Q: What does HSE06 give for Os2YGeAs (I4mm, #107) (remark: without LO-TO splitting)?
A: The top zone-centre optical mode is 300 cm-1.

Task: estimate the PET-OMat-S (machine-learned potential) result for YTlTe2 (R3m, #160) (remark: without LO-TO splitting).
Answer: top zone-centre optical mode 166 cm-1

Task: estimate the vdW-DF-C09 result for Mg3Se2Te (I-4m2, #119) (remark: without LO-TO splitting).
Answer: top zone-centre optical mode 312 cm-1

Q: What does HSE06 give for Au3InSb (P-6m2) (remark: without LO-TO splitting)?
A: The top zone-centre optical mode is 134 cm-1.

Q: What does r2SCAN give for Cd2Hg2Se3Te (Pm, #6) ((100) in-plane biaxial strain of +1.5%) (remark: without LO-TO splitting)?
A: The top zone-centre optical mode is 179 cm-1.

Q: What does HSE06 give for Ca3SeC3 (Cmmm) (remark: without LO-TO splitting)?
A: The top zone-centre optical mode is 1690 cm-1.

Q: What does PET-OMat-S+D3(BJ) (machine-learned potential) give for zirconium trisulfide (P2_1/m, #11) (remark: without LO-TO splitting)?
A: The top zone-centre optical mode is 516 cm-1.
Experimentally, it has a highest zone-centre phonon of 530 cm⁻¹ (Raman).

Q: What does PBEsol give for Al3InP2Sb2 (Cm, #8) ((001) in-plane biaxial strain of +2%) (remark: without LO-TO splitting)?
A: The top zone-centre optical mode is 407 cm-1.

Q: What does r2SCAN give for La6P2Se3S (C2, #5) (remark: without LO-TO splitting)?
A: The top zone-centre optical mode is 269 cm-1.

Task: estimate the PBEsol result for SiC2N4 (Pn-3m) (at 1 GPa) (remark: without LO-TO splitting).
Answer: top zone-centre optical mode 2441 cm-1

Q: What does PET-MAD-S 1.6+D3(BJ) (machine-learned potential) give for bismuth selenobromide (P6_3mc, #186) (remark: without LO-TO splitting)?
A: The top zone-centre optical mode is 189 cm-1.
Measurements on BiSeBr (Pnma) find a highest zone-centre phonon of 180 cm⁻¹ (film, Raman).

Task: estimate the PBEsol result for MgPt6Pd (Fm-3m) (remark: without LO-TO splitting).
Answer: top zone-centre optical mode 285 cm-1

Q: What does PBEsol give for Ru2YSrGe2 (P4mm, #99) (remark: without LO-TO splitting)?
A: The top zone-centre optical mode is 261 cm-1.

Q: What does PBEsol give for ZnFeBaF6 (P312, #149) (remark: without LO-TO splitting)?
A: The top zone-centre optical mode is 419 cm-1.

Q: What does HSE06 give for Al4N3Sb (P3m1, #156) (pressure: 3 GPa) (remark: without LO-TO splitting)?
A: The top zone-centre optical mode is 820 cm-1.

Q: What does r2SCAN give for L12 TiCo3 (Pm-3m) (+2.4% biaxial strain in the (110) plane) (remark: doubtful; without LO-TO splitting)?
A: The top zone-centre optical mode is 290 cm-1.

Task: estimate the HSE06 result for AlB2-type magnesium diboride (P6/mmm, #191) ([1-100]–[11-20] shear strain: +1.5%) (remark: without LO-TO splitting).
Answer: top zone-centre optical mode 734 cm-1

Task: estimate the r2SCAN result for Zn4Au4CdMgBa2 (C2/m, #12) (remark: without LO-TO splitting).
Answer: top zone-centre optical mode 219 cm-1

Q: What does HSE06 give for Mo3TaNb2 (P4mm, #99) (remark: without LO-TO splitting)?
A: The top zone-centre optical mode is 266 cm-1.

Q: What does rVV10 give for MoWSnSe6 (Cm, #8) (cell parameters taken from SnWMoS6) (remark: without LO-TO splitting)?
A: The top zone-centre optical mode is 309 cm-1.

Q: What does vdW-DF3-opt2 give for TaCa2CsO5 (Immm, #71) (remark: without LO-TO splitting)?
A: The top zone-centre optical mode is 713 cm-1.

Q: What does r2SCAN give for Zn2Cd4SeS3Te2 (C2, #5) ((001) in-plane biaxial strain of -1.5%) (remark: without LO-TO splitting)?
A: The top zone-centre optical mode is 291 cm-1.

Task: estimate the MACE-MPA-0 (machine-learned potential) result for CuNiSr2Sb2 (P-6m2, #187) (remark: without LO-TO splitting).
Answer: top zone-centre optical mode 175 cm-1

Q: What does PET-OMAD-S (machine-learned potential) give for AlGa2B3N2P4 (Cm, #8) ((001) in-plane biaxial strain of -0.75%) (remark: without LO-TO splitting)?
A: The top zone-centre optical mode is 910 cm-1.